In2Ga2PSb3 (space group #156) was studied in PET-MAD-S 1.6 (machine-learned potential), where its lowest optical phonon at the zone centre (negative if imaginary) equals 32.81 cm⁻¹.
Within DFT-HSE06, InAl2N3 (space group #36) is found to have a calculated smallest direct gap of 3.509 eV.
Within TM, HfTiSi (space group #129) (uniaxial strain ∥ [110]: +2.4%, transverse dimensions constant) is found to have a density of states within about 0.2 eV of the Fermi level of 0.815 states/eV per atom, an energy relative to the unstrained cell of 7.358 meV/atom and a uniaxial stress, positive in tension of 6.226 GPa.
Within PET-OMAD-S (machine-learned potential), Na8Se3O (space group #221) (remark: doubtful: the cell and its end members may not have kept one structure) is found to have an energy of mixing from Na2O and Na2Se in the Fm-3m structure of 64.61 meV/atom.
CaSn2 (space group P-3m1) was studied in LAK, where its volume equals 32.0 Å³/atom.
Ca3Pd6Sn2Pb (space group #12) was studied in DFT-PBEsol, where its formation energy equals -0.65 eV/atom.
Within DFT-PBEsol, InAl3As4 (space group #139) (remark: without LO-TO splitting) is found to have a highest zone-center phonon of 288 cm-1.
VO2 (space group #186) was studied in BEEF-vdW, where its density of states within about 0.2 eV of the Fermi level equals 0.703 states/eV per atom, its spin polarisation near the Fermi level equals 99.99 % and its largest spin moment on one atom equals 1.008 μB.
Zn2Cd4SeTe5 (space group #156) ((0001) biaxial strain, ε = -3%) was studied in DFT-HSE06, where its calculated band gap equals 1.31 eV.
Within DFT-HSE06, La2RuCu3 (space group R-3m) is found to have a density of states within about 0.2 eV of the Fermi level of 0.477 states/eV per atom.
TaW3 (space group #123) was studied in DFT (LDA), where its calculated band gap equals 0.00 eV.
Within HISS+SOC, Ta2O5 (space group C2/m) (+1% biaxial strain in the (100) plane) is found to have a calculated smallest direct gap of 5.639 eV. Experiment gives unstrained Ta2O5 (Amm2) a band gap of 4.0 eV (powder, diffuse reflectance).